First-principles data

formula	symmetry	system	theory	volume [Å³/atom]	lab value
rutile-type CaBr2	P42/mnm	at p = 3 GPa	DFT-PBE	31.5	CaBr2 (Pnnm) at ambient pressure: volume = 32.74 Å³/atom (diffraction)
ordered Sc0.75Al0.25N	I4/mmm	biaxial ε_∥ = +1%, (001) plane	DFT-r2SCAN	10.9	-
Y2Sc2InN5	R3m	-	PET-OMat-S (machine-learned potential)	13.1	-
La2Lu2Si3	P-6m2	at p = 1.5 GPa	PET-OMAD-S (machine-learned potential)	28.8	-
IrRu3GeSi3	R3	at 4.5 GPa	PET-MAD-S 1.6 (machine-learned potential)	13.2	-
ScB2N3	P63/mmc	-	rev-vdW-DF2	11.3	-
ordered ZnS0.5Se0.5	P3m1	biaxial ε_∥ = +4.5%, (0001) plane	PET-OMat-S (machine-learned potential)	23.3	-
ScLuO3	P3m1	biaxial ε_∥ = +1.6%, (0001) plane	DFT-PBE	12.4	-
MoFeNi2	Pmmm	-	DFT-PBEsol	11.7	-
ordered PtGe0.25Si0.75	Pm	biaxial ε_∥ = +0.5%, (001) plane	DFT-PBE	15.8	-
AlB2N3	C2/m	at p = 1.5 GPa	r²SCAN+rVV10	9.9	-
Mg3Zn2Se5	I4/mmm	at 20 GPa	vdW-DF-cx	16.5	-
alpha-Si3N4	P31c	biaxial ε_∥ = -2%, (0001) plane	DFT-PBE	10.4	unstrained Si3N4 (P31c): volume = 10.49 Å³/atom (diffraction)
TiMoC	R3m	-	DFT-PBE	12.8	-
ferroelectric orthorhombic HfO2	-	biaxial ε_∥ = +2%, (001) plane	DFT-PBE	11.6	unstrained HfO2 (P21/c): volume = 11.53 Å³/atom (diffraction)
Mg3Ru2	P4132	biaxial ε_∥ = -0.5%, (001) plane	PET-OMAD-S (machine-learned potential)	16.2	unstrained Mg3Ru2 (P4132): volume = 16.63 Å³/atom (diffraction)
BaPd2Bi2	P4/mmm	-	PET-OMat-S (machine-learned potential)	28.0	-
NaCl	-	-	DFT-r2SCAN	21.8	volume = 21.99 Å³/atom (293 K, diffraction)
ordered Hg0.5Zn0.5Se0.5Te0.5	R3m	uniaxial strain ε = +1% along [11-20]	Stillinger-Weber (force field)	28.3	-
Pt3Cd3Ga2	Pmm2	-	DFT-PBEsol	16.9	-
Ni3In2Sb2	C2/m	-	DFT-r2SCAN	18.0	-
ordered W0.6Mo0.4	Fmmm	-	DFT-PBEsol	15.6	-
ordered In0.5Ga0.5P0.5Sb0.5	Pmm2	-	MACE-MPA-0 (machine-learned potential)	28.0	-
ordered Mg0.5Hg0.25Zn0.25O	P4/mmm	biaxial ε_∥ = +0.5%, (100) plane	DFT-r2SCAN	11.2	-